Computed values

* cubic AlF3: AM05 average ε∞ 1.903, direction-averaged n(0) 1.379, double refraction (ne − no) 0.000; vs expt.: AlF3 (R-3c): refractive index = 1.38 (average index)
* BiGaSe (P21/m): r2SCAN+D3(BJ) (remark: doubtful) electron band mass 0.28 m0
* HfCaNa2Te4 (P2/m), pressure: 4 GPa: hybrid DFT (HSE06) (remark: without LO-TO splitting) ω_max(Γ) 234 1/cm
* Ga3BP3Sb (Amm2): DFT-PBEsol formation energy per atom 0.01 eV per atom
* Mo2WTaAs4 (Amm2): hybrid DFT (HSE06) computed bandgap 0.00 eV
* InSc6N7 (R-3): DFT-PBEsol lowest zone-center optical phonon frequency (negative if imaginary) 159.1 1/cm, average ε∞ 10.31, directionally averaged lattice thermal conductivity κL at room temperature 13.53 W m-1 K-1, κL (⊥ c, 300 K) 13.62 W m-1 K-1, κL,c(300 K) 13.33 W m-1 K-1, directionally averaged lattice thermal conductivity at room temperature without isotope scattering 13.54 W m-1 K-1
* GaZnTiMg (Pmmm): r2SCAN+D3(BJ)-ATM mean atomic volume 15.8 Å^3/atom
* Ga3In2N5 (I-4m2), pressure: 2 GPa: r2SCAN50+SOC computed Eg (direct) 4.484 eV; vs expt.: Ga3In2N5 (alloy, P63mc): band gap = 2.05 eV (film, optical transmission)
* RhNa2CsCl6 (R-3), in the CsAg2RhCl6 lattice: DD-RSH-CAM computed Eg (direct) 6.792 eV
* GaAlIn2P3As (Cm), +1% biaxial strain parallel to (010), zero out-of-plane strain: GFN1-xTB (tight binding) E_strain 2.297 meV atom⁻¹, average of the two in-plane principal stresses (tension taken as positive) 1.519 GPa
* Pb3Ba4O10 (I4/mmm): MACE-MPA-0 (machine-learned potential) incompressibility 87 GPa
* CsLaSSe (R3m): DFT-PBEsol computed bandgap 2.13 eV
* Nb (Fddd), pressure: 9 GPa: GFN1-xTB (tight binding) mean atomic volume 17.9 Å^3/atom; vs expt.: Nb (Im-3m) at ambient pressure: volume = 17.98 Å³/atom (diffraction)
* ScTeBr (C2/m): r2SCAN+D3(BJ) harmonic average of the effective mass of holes over crystal directions 0.579 m0
* InAl3Sb4 (R3m): PET-MAD-S 1.6+D3(BJ) (machine-learned potential) directionally averaged lattice thermal conductivity κL at room temperature 14.61 W m-1 K-1, κL (⊥ c, 300 K) 17.73 W m-1 K-1, κL,c(300 K) 8.377 W m-1 K-1, directionally averaged lattice thermal conductivity at room temperature without isotope scattering 14.79 W m-1 K-1
* GeSiCSn (P3m1): DFT (r2SCAN) N(E) within ~0.2 eV of EF 0.039 states/eV per atom